First-principles data

Formula, Symmetry, Case, Method, Remark, Result, expt.
AsPt₂SbY₂, "R3m, #160", -, PBE, without LO-TO splitting, highest phonon wavenumber at q = 0 (without LO–TO splitting) 197 cm⁻¹, -
As₂C₆Mn₂₁, "Fm-3m, #225", -, PBE, -, formation energy per atom -0.1 eV atom⁻¹, -
orthorhombic dicalcium germanide, -, -1% biaxial strain in the (001) plane, r²SCAN, -, theoretical bandgap energy 0.6 eV, -
C₂GePb₃, "P6₃mc, #186", -, PBEsol, -, formation energy per atom 1.2 eV atom⁻¹, -
Al₂GaInN₄, "P-42m, #111", +1.6% uniaxial strain along [001], PBEsol, -, strain energy 1.325 meV/atom; uniaxial stress σ (positive in tension) 2.361 GPa, -
cuprite (cuprous oxide), -, -, PET-OMAD-S (machine-learned potential), without LO-TO splitting, highest phonon wavenumber at q = 0 (without LO–TO splitting) 653 cm⁻¹, "highest zone-centre phonon 605 cm⁻¹ (cuprite, single crystal, infrared reflectance with Kramers-Kronig transformation)"
WMoS4, -, "sheet, +1.5% uniaxial strain in its plane, at right angles to a shortest lattice vector", PBEsol, -, length of lattice vector a 3.138 Å; b 5.736 Å; average nearest-neighbour interatomic distance 2.402 Å; thickness between the outermost atoms 3.454 Å; min. Mo–1NN distance 2.373 Å; largest Mo–ligand distance in the first coordination shell 2.763 Å, -
GeSe (germanium selenide), -, "ultrathin sheet, +1.5% biaxial strain in its plane", PET-OMAD-S (machine-learned potential), without LO-TO splitting, highest phonon wavenumber at q = 0 (without LO–TO splitting) 234 cm⁻¹, -